Calculated properties

| compound | space group | system | experiment | functional | remark | result |
|---|---|---|---|---|---|---|
| PbZrBa$_2$O$_6$ | P4/mmm, no. 123 | - | - | r2SCAN | - | calculated smallest direct gap 1.286 eV |
| 1T-SnSe$_2$ | - | +1.5% [11-20] uniaxial strain, lateral dimensions fixed | unstrained SnSe2 (CdI2 type, P-3m1): smallest direct gap 1.62 eV (single crystal, 300 K, forbidden direct transitions, optical absorption edge) | HSE06@PBE | - | calculated smallest direct gap 1.316 eV |
| κ-Al$_2$O$_3$ | - | - | Al2O3 (phase not stated): band gap 8.7 eV (approximate value) | r2SCAN | - | calculated band gap 6.0 eV |
| Mn$_4$Li$_{12}$SO$_{11}$ | Amm2, no. 38 | - | - | HSE06 | not the ground state | largest spin moment on one atom 3.154 μB |
| elpasolite Cs2KScCl6 | Fm-3m | on the lattice of Cs2KHoCl6 | - | PBEsol | - | mean distance to the nearest neighbour 2.831 Å; mean distance from the Sc site to its 6 nearest neighbours 2.489 Å |
| Ga$_2$AsP | Cm, no. 8 | +1% [001] uniaxial strain | unstrained Ga2AsP (alloy, F-43m): band gap 2.0 eV (300 K) | AM05 | - | calculated band gap 1.1 eV |
| TiHfSr$_2$N$_4$ | C2/m, no. 12 | - | - | PBEsol | - | mean distance from the Ti site to its 6 nearest neighbours 2.167 Å |
| CuPt-ordered GaInAs$_2$ | R3m, no. 160 | biaxially strained by +1.2% in the (0001) plane | - | PBEsol | - | volume 26 Å³ per atom |
| NbW$_3$C$_4$ | P4/mmm, no. 123 | - | - | MACE-MPA-0 (machine-learned potential) | - | shear modulus (Hill average) 47.81 GPa; Young's modulus (Hill average) 136.4 GPa; elastic constant C11 560.6 GPa; elastic constant C12 361.5 GPa; elastic constant C13 182.7 GPa; elastic constant C33 352.3 GPa |
| BiSbSe$_3$ | C2/m, no. 12 | - | - | r²SCAN+rVV10 | - | electron effective mass 0.13 electron masses |
| Hg3Mg3SeTe5 | P3m1 | - | - | r2SCAN | - | formation energy -0.6 eV per atom |
| WReS2Se2 | Pm | - | - | PBEsol | - | density of states within about 0.4 eV of the Fermi level 0.393 states/eV per atom |
| PdPt$_2$IrSi$_4$ | Pm, no. 6 | biaxially strained by +2% in the (001) plane | - | r2SCAN | - | volume 15 Å³ per atom |
| AlGa$_4$InN$_6$ | Cm, no. 8 | - | - | GFN1-xTB (tight binding) | - | shear modulus (Hill average) 45.54 GPa; Young's modulus (Hill average) 117.6 GPa; Poisson's ratio (Hill average) 0.291; Vickers hardness (empirical estimate) 6.876 GPa; longitudinal speed of sound in a polycrystal 5.463 km/s; transverse speed of sound in a polycrystal 2.966 km/s |
| BiIn | R-3m, no. 166 | - | - | LDA (VWN) | - | density of states at the Fermi level 0.569 states/eV per atom; mean Fermi velocity 11.96 10⁵ m/s |
| V$_2$TiSi$_6$ | C222, no. 21 | - | - | PBEsol | - | formation energy -0.6 eV per atom |